DFT results

Q: What does vdW-DF2 give for Ru3PtGa4 (R-3m, rhombohedral)?
A: The density of states within about 0.2 eV of the Fermi level is 0.310 states/eV per atom.

Q: What does N12 give for RbLaSe2 (R-3m, rhombohedral)?
A: The calculated smallest direct gap is 2.416 eV.

Task: estimate the r2SCAN result for phosphorus on the sulfur site (P(S)) in MgCd2HgS4 (I-42m, tetragonal) (1 in 16) (remark: doubtful).
Answer: net spin moment of the cell 0.333 μB and largest spin moment on one atom 0.108 μB

Task: estimate the HSE06 result for a neutral indium vacancy (V(In)) (next to 1 As and 3 Sb) in In3Al4AsSb6 (R3m, rhombohedral) (42-atom cell).
Answer: calculated gap between filled and empty levels 0.000 eV

Task: estimate the vdW-DF-C09 result for Al4NP3 (Cm) (remark: doubtful: it includes the strain energy of another functional's geometry).
Answer: formation energy -0.70 eV per atom

Task: estimate the PBEsol result for a (010)-oriented Y3Au2Ge4 surface (C2/m, monoclinic) (4.4 Å film).
Answer: work function 4.19 eV

Q: What does PBEsol give for the (100) surface of Nb6MoRu (I4/mmm) (6.8 Å film)?
A: The work function is 4.57 eV.

Q: What does LDA give for a (0001)-oriented PtNi2Ge4 surface (R-3m, rhombohedral) (16.9 Å film)?
A: The work function is 4.34 eV.

Q: What does r2SCAN give for a neutral phosphorus vacancy (V(P)) (site 1 of 2) in Ga4NP2As (Pm, monoclinic) (32-atom cell)?
A: The mean outward shift of the defect site's first shell of neighbours is -0.159 Å and the largest shift of a host atom is 0.417 Å.

Task: estimate the HSE06 result for Hf2RhAu3 (P4mm, tetragonal).
Answer: calculated band gap 0.00 eV

Q: What does r2SCAN+D3(BJ) give for 1T-niobium disulfide (P-3m1, trigonal)?
A: The lattice constant a is 3.369 Å and the lattice constant c is 5.876 Å.
In the lab, NbS2 (P-3m1) shows a = 3.42, c = 5.938 Å (film, 293 K, synchrotron powder XRD).

Q: What does MACE-MPA-0 (machine-learned potential) give for a neutral Ta-on-Ga antisite in GaTaO4 (I41md) (48-atom cell, from the pure elements)?
A: The formation energy is -3.05 eV.